{"compound": "W2S3Se", "system": "sheet", "method": "DFT-LDA", "hole mass (harmonic mean over directions) [m_e]": 0.432}
{"compound": "Sn₃Ge₃Si₆N₁₆", "space_group": "No. 1", "system": "(010) biaxial strain, ε = -1.5%", "method": "DFT (PBEsol)", "volume [Å³ per atom]": 12.2}
{"compound": "SiGe", "space_group": "No. 166", "method": "AM05", "shear modulus (Hill average) [GPa]": 56.10, "Young's modulus (Hill average) [GPa]": 136.4, "elastic constant C11 [GPa]": 162.4, "elastic constant C12 [GPa]": 43.54, "elastic constant C13 [GPa]": 34.31}
{"compound": "high-temperature clinoenstatite (magnesium metasilicate)", "space_group": "No. 15", "system": "uniaxial strain ∥ [100]: -0.5%", "lab value": "unstrained MgSiO3 (Pbca): volume 10.42 Å³/atom (diffraction)", "method": "PET-OMAD-S (machine-learned potential)", "volume [Å³ per atom]": 10.8}
{"compound": "RbN2", "space_group": "I4/mmm", "system": "on the lattice of CsN2", "method": "r2SCAN meta-GGA", "lowest optical phonon at the zone centre (negative if imaginary) [cm⁻¹]": 114.4}
{"compound": "C15 LuRh₂", "method": "DFT (PBE)", "density of states within about 0.2 eV of the Fermi level [states/eV per atom]": 0.587}
{"compound": "NbSTe", "space_group": "No. 164", "system": "P3m1-ordered, unlike-pair fraction 25%", "method": "PBE+D3(BJ)", "density of states within about 0.4 eV of the Fermi level [states/eV per atom]": 0.681, "energy relative to the P-6m2 order with 30% unlike pairs [meV/atom]": -19.55}
{"compound": "GaAlAs₂", "space_group": "No. 156", "method": "DFT (PBEsol)", "remark": "doubtful", "mean electronic relative permittivity": 11.53, "long-wavelength refractive index (mean over directions)": 3.396}
{"compound": "Mg₃CuO₄", "space_group": "No. 8", "method": "DFT-LDA", "energy of formation [eV per atom]": -2.52}
{"compound": "MgHg3Zn2S6", "space_group": "P3m1", "method": "PET-MAD-S 1.6 (machine-learned potential)", "shear modulus (Hill average) [GPa]": 18.91, "Young's modulus (Hill average) [GPa]": 51.40, "elastic constant C11 [GPa]": 82.90, "elastic constant C12 [GPa]": 48.90, "elastic constant C13 [GPa]": 44.05, "elastic constant C33 [GPa]": 109.6}
{"compound": "InPS₄", "space_group": "No. 82", "system": "+3% strain along [100], no Poisson relaxation", "lab value": "unstrained InPS4 (I-4): refractive index 2.4159 (at 643.8 nm, along c)", "method": "DFT (PBE)", "lowest optical phonon at the zone centre (negative if imaginary) [cm⁻¹]": 72.84, "mean electronic relative permittivity": 5.229, "long-wavelength refractive index (mean over directions)": 2.287}
{"compound": "Nb₂CO", "space_group": "No. 187", "system": "+4.5% shear deformation between [112̄0] and [11̄00]", "method": "DFT (PBE)", "mean distance to the nearest neighbour [Å]": 2.234, "shortest distance from O to its first shell of neighbours [Å]": 2.281, "longest distance from O to its first shell of neighbours [Å]": 2.323}
{"compound": "CdAuP₃", "space_group": "No. 12", "system": "(010) biaxial strain, ε = -1%", "method": "DFT (PBEsol)", "longest distance from P to its first shell of neighbours [Å]": 2.619, "strain normal to the (010) plane [%]": 0.732}
{"compound": "CaMg₂PBi", "space_group": "No. 156", "method": "HSE06@PBE", "calculated smallest direct gap [eV]": 1.264}
{"compound": "zinc-blende CdS", "space_group": "F-43m", "lab value": "CdS (hexagonal, P63mc): shear modulus 15 GPa (polycrystal, 293 K), Young's modulus 42 GPa (293 K, polycrystal average from single-crystal data)", "method": "r2SCAN meta-GGA", "shear modulus (Hill average) [GPa]": 17.06, "Young's modulus (Hill average) [GPa]": 46.85, "elastic constant C11 [GPa]": 73.66, "elastic constant C12 [GPa]": 55.35, "elastic constant C44 [GPa]": 25.85}
{"compound": "CsMnPtF₅", "space_group": "No. 74", "method": "r2SCAN meta-GGA", "largest spin moment on one atom [μB]": 4.600}